[SG4] orthorhombic KGaH2 (Cmcm): atomic volume = 18 Å³/atom
[optB88-vdW] TiV2Mn3 (P4/mmm), on the lattice of TiNb2Mn3 (remark: doubtful): density of states within about 0.2 eV of the Fermi energy = 0.488 states/eV per atom, electron spin polarization in an energy window around E_F = -45.35 %, largest local spin magnetic moment μ_spin = 1.203 μ_B
[r2SCAN] orthorhombic ordered Nb0.5Ta0.5Mo2 (Cmm2): density of states within about 0.2 eV of the Fermi energy = 0.515 states/eV per atom
[r2SCAN] monoclinic AlCo3Pt2 (P2/m), cell parameters taken from FeCo3Pt2: largest local spin magnetic moment μ_spin = 1.986 μ_B
[r2SCAN] orthorhombic Cs2Pd2PtSe4 (Fmmm), under biaxial strain of +0.75% in the (010) plane: static k value = 9
[PBEsol] orthorhombic ordered In0.25Ga0.75Sb0.25As0.75 (Amm2): atomic volume = 25 Å³/atom
[r2SCAN] NiAs-type MgSe (P63/mmc): lowest zone-center optical phonon frequency (negative if imaginary) = 126.1 cm⁻¹, lattice thermal conductivity (κ_xx + κ_yy + κ_zz)/3 at 300 K = 4.981 W/m·K, in-plane (⊥ c) lattice thermal conductivity at 300 K = 4.363 W/m·K, c-axis lattice thermal conductivity at 300 K = 6.216 W/m·K, mean phonon thermal conductivity κ_ph at 300 K, excluding phonon-isotope scattering = 5.151 W/m·K
[PBEsol] hexagonal PtAl6Si2 (P-62m) (remark: without LO-TO splitting): highest Γ-point phonon frequency = 385 cm⁻¹
[HSE06] rhombohedral ordered AlP0.4As0.4Sb0.2 (R3m): computed minimum direct band gap = 1.498 eV, directional harmonic mean hole mass ⟨1/m_h*⟩⁻¹ = 0.289 m0
[PBEsol] FrCs3Br4 (Cmmm): lowest zone-center optical phonon frequency (negative if imaginary) = 21.65 cm⁻¹, average high-frequency dielectric constant = 2.681, static refractive index n(0) averaged over directions = 1.637
[rVV10] monoclinic InGaTe3 (P21/m): ΔE_f = -0.2 eV/atom
[r2SCAN] triclinic Mg3Hf4Zr2 (P-1): density of states within about 0.2 eV of the Fermi energy = 0.503 states/eV per atom
[WC] trigonal IrAl3 (P-3m1): density of states within about 0.2 eV of the Fermi energy = 0.410 states/eV per atom
[r2SCAN] hexagonal YZrSnC (P63mc): electrical resistivity at 300 K = 22 μΩ-cm
[LDA] cubic MgInBi (F-43m): G_Hill = 13.91 GPa, Hill Young's modulus E_H = 37.69 GPa, second-order elastic constant C11 = 75.68 GPa, second-order elastic constant C12 = 27.05 GPa, second-order elastic constant C44 = 9.40 GPa, isotropic Poisson ratio (VRH) = 0.355
[r2SCAN] Au5Cu4 (I4/mmm): ΔE_f = 0.0 eV/atom
[PET-MAD-S 1.6 (machine-learned potential)] hexagonal Ta2P3 (P-6m2): second-order elastic constant C44 = 83.44 GPa, isotropic Poisson ratio (VRH) = 0.251, longitudinal sound speed in the polycrystalline material = 5.412 km s⁻¹, polycrystalline transverse sound velocity = 3.121 km s⁻¹, elastic Debye temperature θ_D = 402.9 K
[HSE06] tetragonal WMoN (P4/nmm), cell parameters taken from VMoN: density of states within about 0.2 eV of the Fermi energy = 0.297 states/eV per atom
[PBEsol] orthorhombic BaMgLa2O5 (Immm): ΔE_f = -3.1 eV/atom
[PET-MAD-S 1.6 (machine-learned potential)] rhombohedral magnesium germanium nitride (MgGeN2) (R3m), uniaxial strain ε = +1% along [0001] (remark: without LO-TO splitting): highest Γ-point phonon frequency = 843 cm⁻¹
[rSCAN] L12 AlCu3: atomic volume = 12 Å³/atom
[LDA] Cu4TiSe4 (I-42m) (remark: doubtful: it includes the strain energy of another functional's geometry): ΔE_f = -0.5 eV/atom
[r2SCAN] monoclinic LuBS3 (C2/m): directional harmonic mean hole mass ⟨1/m_h*⟩⁻¹ = 0.746 m0
[HSE06] tetragonal Ga3P2Sb (I-4m2): computed minimum direct band gap = 1.285 eV; vs experiment: Ga3P2Sb (alloy, F-43m): band gap 1.65 eV (film)
[LDA] tetragonal Mg3Y2Hf (P4/mmm): atomic volume = 23 Å³/atom
[HSE06] monoclinic Ge2SnTe2S2 (Cm): atomic volume = 26 Å³/atom
[r2SCAN] orthorhombic ordered Sc0.4Ga0.4In0.2N (Immm): max. Γ phonon freq. (computed cell) = 678.0 cm⁻¹
[r2SCAN+D3(BJ)] trigonal mercuric oxide (HgO) (P3221), (11-20) plane strained biaxially by +4.5%, remaining dimensions unchanged (remark: doubtful): computed energy gap = 1.8 eV; vs experiment: unstrained HgO (Pnma): band gap 2.19 eV (photoconductivity)
[PET-OMat-S (machine-learned potential)] orthorhombic ordered Hf0.5Ti0.5Te2 (Imm2): max. Γ phonon freq. (computed cell) = 198.8 cm⁻¹
[r2SCAN+rVV10] monoclinic BiSb3SeTe5 (Cm): atomic volume = 33 Å³/atom
[vdW-DF3-opt2] Ni3SnN (Pm-3m): density of states within about 0.2 eV of the Fermi energy = 0.757 states/eV per atom
[r2SCAN] tetragonal Pt5Al (P4/mmm): density of states within about 0.2 eV of the Fermi energy = 1.060 states/eV per atom, free-carrier plasma energy averaged over all directions = 6.280 eV, basal-plane Drude plasma energy ħω_p = 6.884 eV, orientationally averaged ρλ figure of merit = 7.110 10⁻¹⁶ Ω m², in-plane ρλ product = 5.997 10⁻¹⁶ Ω m², ρ_0 × λ (∥ c) = 11.31 10⁻¹⁶ Ω m²